DFT results

r2SCAN run on orthorhombic V₅Si₆As₄ (Cmm2) finished: magnetic moment per atom = 0.00 μB per atom
HSE06 run on cubic La₄Si₃O₁₂ (I4̄3d) finished: calculated bandgap = 6.40 eV
PBEsol run on orthorhombic Cs₂MgSnSe₂S₂ (P2₁2₁2) finished: formation energy per atom = -1.01 eV per atom
an optimally tuned hybrid (PBE-based, with a spin-orbit correction) run on Zn9Ge8Ta2O30 (R3) finished: calculated smallest vertical gap minus fundamental gap at the optimally tuned hybrid level = 0.00 eV
r2SCAN run on hexagonal Ag₂GaO₃ (P6₃/mcm) finished: maximum local magnetic moment = 0.69 μB, J_s = 0.00 T, energy change from FM to the most stable non-FM ordering = -13 meV per magnetic atom
r2SCAN run on cubic Rb₂NaGaF₆ (Fm3̄m) finished: V/N = 14.7 Å³/atom
r2SCAN run on (1 0 0) tetragonal Mg₈PtCd₇Sn₁₆P₃₂ surface (P4̄) finished: surface energy = 0.77 J/m^2
DD-r2SCANH run on monoclinic (N₂O)(CF₄)₂(PF₅)₅ (Cm) finished: calculated bandgap = 12.23 eV
HSE06 run on monoclinic NaInSi₂O₆ (C2/c) finished: formation energy per atom = -2.49 eV per atom
r2SCAN run on hexagonal TaNb₃N₄ (P6̄m2) finished: formation energy per atom = -1.33 eV per atom
r2SCAN run on (0 0 1) orthorhombic Ca₄La₆IrPd₃₉Al₁₀ surface (Pmm2) finished: surface energy = 1.26 J/m^2
SCAN run on CaWO4 (I41/a) finished: V/N = 12.9 Å³/atom [measured: volume 13.04 Å³/atom (298 K, diffraction)]
a fit to the RPA's screening (on r2SCAN's bands) run on chalcopyrite BeGeAs₂ finished: range-separation parameter = 1.23 Å⁻¹
r2SCAN+rVV10 run on tetragonal LiSn₂Te₃ (P4/mmm) finished: formation energy per atom = -0.44 eV per atom
r2SCAN run on (1 0 0) triclinic CaSi₄O₉ surface (P1̄) finished: E_vac − E_VBM = 5.39 eV
r2SCAN+rVV10 run on monoclinic Zn₃TeS₂ (Cc) finished: magnetic moment per atom = 0.00 μB per atom
r2SCAN run on Hf9Os4B (P63/mmc) finished: V/N = 18.4 Å³/atom
PBEsol run on (1 0 5) orthorhombic LuTi₂N₂ surface (Immm) finished: surface energy = 1.81 J/m^2
r2SCAN run on orthorhombic Lu₇Zr₈N₁₆ (Cmcm) finished: crystal density = 9.22 g/cm^3, formation energy with respect to competing phases = 8 meV per atom, cohesive energy = 6.88 eV per atom, density of states at the Fermi level = 0.17 per eV per atom
r2SCAN run on orthorhombic GdHfTaO₆ (Pna2₁) (remark: the magnetic order is undecided) finished: maximum local magnetic moment = 6.88 μB, J_s = 0.00 T, energy change from FM to the most stable non-FM ordering = 0.0 meV per magnetic atom
HSE06 run on Cd5Te4Se (P3m1) finished: calculated minimum direct band gap = 1.17 eV, calculated band gap with SOC = 0.87 eV [measured: Cd5Te4Se (alloy, F-43m): band gap 1.43 eV (photoluminescence)]
r2SCAN+rVV10 run on orthorhombic Rh₂TaVO₈ (Imm2) finished: formation energy per atom = -2.05 eV per atom
r2SCAN run on Ca3AsN (Pnma), neutral N vacancy, N-rich finished: E_form = 3.71 eV
r2SCAN+rVV10 run on monoclinic Ag₁₆Cd₇Mn₂Sn₇Te₂₄S₆I₂ (Cm) finished: maximum local magnetic moment = 4.37 μB, J_s = 0.00 T, energy change from FM to the most stable non-FM ordering = -2 meV per magnetic atom